DFT results

crystal	symmetry	system	method	remark	result	observed
HfPt8	No. 139	-	r²SCAN-L	-	atomic volume 16.0 Å3/atom	-
Ta3NbCN3	No. 6	-	PET-OMAD-S (machine-learned potential)	without LO-TO splitting	top zone-centre optical mode 673 cm^-1	-
Ga4AlSb4As	I-4m2	-	HSE	-	elastic tensor component C13 39.74 GPa; elastic tensor component C33 90.58 GPa; elastic tensor component C44 44.65 GPa; polycrystalline Poisson's ratio ν (Hill average) 0.238; Vickers hardness (empirical model) 5.460 GPa; aggregate compressional wave velocity VP 4.501 km/s	-
GaAl2N3	No. 36	-	LDA	-	computed smallest direct gap 3.481 eV	GaAl2N3 (alloy, P63mc): band gap 4.87 eV (film, optical transmittance and reflectance)
Cs3KRb2Au3F3	No. 8	-	r²SCAN	-	atomic volume 31.8 Å3/atom	-
NiAg5	No. 65	(001) biaxial strain, ε = +1.5%	GGA-PBEsol	-	minimum optical phonon frequency ω_min at the Γ point (imaginary modes negative) 89.98 cm^-1	-
AlGa3N3As	No. 8	-	BEEF-vdW	-	electronic DOS in a window of about ±0.2 eV centered on the Fermi energy 0.090 states/eV per atom	-
Al2BPAs2	No. 156	under 12 GPa	r²SCAN	-	ΔV/V0 -10.47 %	-
InHHfF6	No. 1	-	HSE	doubtful	hole effective mass mh* harmonically averaged over directions 6.519 m_e	-
TiAlO3	No. 148	(0001) biaxial strain, ε∥ = +1%, ε⊥ = 0	r²SCAN+D3(BJ)-ATM	-	electronic DOS in a window of about ±0.2 eV centered on the Fermi energy 0.398 states/eV per atom; spin polarisation near the Fermi level 100 %; largest on-site spin moment 0.736 Bohr magnetons; strain-induced change in total energy 3.368 meV atom⁻¹; average in-plane stress (tensile positive) 5.520 GPa	-
BaPbCl4	No. 123	-	rSCAN	-	atomic volume 30.3 Å3/atom	-
Y2IrGa3	No. 8	-	PET-OMAD-S (machine-learned potential)	without LO-TO splitting	top zone-centre optical mode 219 cm^-1	-
Be2Al2Si2P5N	P1	-3.6% uniaxial strain along [100]	GGA-PBEsol	doubtful	εs 13.1	-
TlLaSTe	No. 160	-	WC	-	hole effective mass mh* harmonically averaged over directions 0.304 m_e	-
ordered Al0.5In0.5AgO2	No. 164	-	DSH	-	computed band gap Eg 2.75 eV	-
Cd3S2Se	No. 36	-	SevenNet-l3i5 (machine-learned potential)	-	formation enthalpy -0.64 eV/atom	-
ordered ZnTe0.5Se0.5	No. 8	(001) biaxial strain, ε = +2.4%	GGA-PBEsol	doubtful	average ε∞ 6.910; long-wavelength refractive index n∞ averaged over polarisation directions 2.629	-
ordered Zn0.5Hg0.5O	No. 166	-	r²SCAN	-	atomic volume 13.5 Å3/atom	-
NiAl (nickel monoaluminide)	No. 198	-	PBEsol+DMFT	-	largest persistent d-electron local moment in the paramagnet 0.028 Bohr magnetons; largest unscreened (instantaneous) d-shell local moment 0.949 Bohr magnetons; effective mass enhancement 1.158	-
ordered Na0.5Li0.5CaSb0.25As0.25P0.5	No. 6	-	PET-MAD-S 1.6 (machine-learned potential)	-	transverse elastic wave velocity in the polycrystal 2.873 km/s; Debye temperature (elastic) 319.4 K	-
MoTaSe4	No. 187	-	SCAN	-	electronic DOS in a window of about ±0.2 eV centered on the Fermi energy 0.414 states/eV per atom	-
Si2GeSn	Pmm2	-	GGA-PBEsol	-	minimum optical phonon frequency ω_min at the Γ point (imaginary modes negative) 36.05 cm^-1	-
TiAu2Cu	No. 99	-	MS-PBEl	-	net spin moment 0.24 Bohr magnetons per atom	-
PtN2O2	No. 166	under 2 GPa	CAM-B3LYP+SOC	-	computed band gap Eg 6.71 eV	-